Simulation summary

[r2SCAN+rVV10] titanium diselenide (TiSe₂) [Pnma, No. 62]: mean atomic volume = 22 Å³/atom [expt.: TiSe2 (P-3m1): volume 21.60 Å³/atom (diffraction)]
[MACE-MPA-0 (machine-learned potential)] Pd5Ni7 [Cmmm]: lowest zone-center optical phonon frequency (negative if imaginary) = 76.63 cm^-1
[PET-OMat-S (machine-learned potential)] PtRu₂W [Amm2, No. 38], under biaxial strain of -3% in the (001) plane: energy relative to the unstrained structure = 41.17 meV/atom, average in-plane stress (tensile positive) = -15.53 GPa
[r2SCAN meta-GGA] IrMo [Pnma, No. 62], [001] axis strained uniaxially by -1%: maximum distance from Ir to its first-shell neighbors = 2.811 angstrom, average transverse strain = 0.278 %
[r2SCAN+rVV10] LiFeI4 [P2/m], spins ferromagnetic: maximum spin magnetic moment on a single atom = 3.791 μ_B
[rev-vdW-DF2] H₂OSe [Pca2₁, No. 29], at 3 GPa (remark: doubtful): directional harmonic mean hole mass ⟨1/mh*⟩⁻¹ = 1.419 m0
[rVV10] In2Ga2PSb3 [P3m1]: mean atomic volume = 31 Å³/atom
[rev-vdW-DF2] CdF₆Li₂Mg [P4/mmm, No. 123]: formation energy per atom = -2.7 eV atom⁻¹
[r2SCAN meta-GGA] Hf2TaPdSi4 [Pmm2]: mean atomic volume = 16 Å³/atom
[PBEsol+D3] HgMgP₄Sn₂ [I-4, No. 82] (remark: without LO-TO splitting): highest-frequency Γ mode without LO–TO splitting = 390 cm^-1
[MS-B86bl] praseodymium oxyselenide (Pr₂O₂Se) [P-3m1, No. 164]: mean atomic volume = 19 Å³/atom [expt.: volume 19.57 Å³/atom (diffraction)]
[DFT (PBEsol)] Nb₅NiPtTi [Pmm2, No. 25], under biaxial strain of -1.5% in the (100) plane: mean atomic volume = 16 Å³/atom
[PBEsol+DMFT] CrFeGeRh [F-43m, No. 216]: highest long-lived on-site d-electron moment in the paramagnetic (PM) phase = 2.928 μ_B, max. d-shell μ_inst = 3.276 μ_B
[HISS] Al₄CoPtRh₂ [R-3m, No. 166], biaxially strained by +2% in the (0001) plane, cell otherwise fixed: magnetization M = 0.2 μ_B/atom
[PET-OMat-S (machine-learned potential)] CeIr₂P₂ [I4/mmm, No. 139]: bulk modulus B = 164 GPa
[RPA@r2SCAN] MoReS₄ [P-6m2, No. 187] (remark: doubtful: it includes the strain energy of another functional's geometry): formation energy per atom = -0.7 eV atom⁻¹
[r2SCAN meta-GGA] InS₆Sc₃ [Cmc2₁, No. 36]: directional harmonic mean hole mass ⟨1/mh*⟩⁻¹ = 0.652 m0
[r2SCAN meta-GGA] Cu3Ag2Zn [Cmmm]: DOS within ~0.4 eV of EF = 0.276 states/eV per atom
[rVV10] Mn3FePt4 [P4/mmm] (remark: not the ground state): lowest zone-center optical phonon frequency (negative if imaginary) = 52.35 cm^-1
[r2SCAN meta-GGA] Fe5Si [P-62m]: DOS within ~0.2 eV of EF = 0.740 states/eV per atom, spin polarization ratio near the Fermi energy = -57.47 %, maximum spin magnetic moment on a single atom = 2.660 μ_B
[SevenNet-0 (machine-learned potential)] GeF2O3S2 [P3121] (remark: doubtful: it includes the strain energy of another functional's geometry): formation energy per atom = -1.1 eV atom⁻¹
[vdW-DF3-opt1] Ag₂CuSn₂ [I4mm, No. 107]: DOS within ~0.2 eV of EF = 0.338 states/eV per atom
[rigid-ion Morse (force field)] ilmenite-type ZnTiO3 [R-3], +2% biaxial strain in the (0001) plane: energy relative to the unstrained structure = 10.34 meV/atom, average in-plane stress (tensile positive) = 7.765 GPa
[DFT (PBEsol)] Ag₂AlCa [P6₃/mmc, No. 194]: mean atomic volume = 21 Å³/atom
[BEEF-vdW] Ge₃HfLa₂Rh₄ [P-4m2, No. 115]: formation energy per atom = -0.9 eV atom⁻¹
[DFT-LDA] LuAlB2O6 [R-3] (remark: doubtful: it includes the strain energy of another functional's geometry): formation energy per atom = -3.2 eV atom⁻¹
[r2SCAN meta-GGA] 15R-ZnS [R3m]: electron effective mass m* = 0.20 m0 [expt.: ZnS (phase not stated): electron mass 0.28 m_e (at Γ)]
[MACE-MPA-0 (machine-learned potential)] marcasite-type FeSe2 [Pnnm]: lowest zone-center optical phonon frequency (negative if imaginary) = 113.1 cm^-1
[MS-B86bl] Ca3FeNb2O9 [P-3m1], at 12 GPa: maximum spin magnetic moment on a single atom = 0.000 μ_B
[DFT (PBEsol)] Ba2TiO3F2 [P4/nmm]: directional harmonic mean hole mass ⟨1/mh*⟩⁻¹ = 1.555 m0
[GW (G0W0 from r2SCAN)] Pb5Se4Te [P63/mmc]: theoretical minimum direct band gap = 1.315 eV
[r2SCAN meta-GGA] Ca4N2Se [Cmcm]: a-axis lattice constant = 3.734 angstrom, lattice parameter b = 12.25 angstrom, length of lattice vector c = 12.15 angstrom, crystallographic density Dx = 3.195 g cm⁻³, average nearest-neighbor distance ⟨dNN⟩ = 2.490 angstrom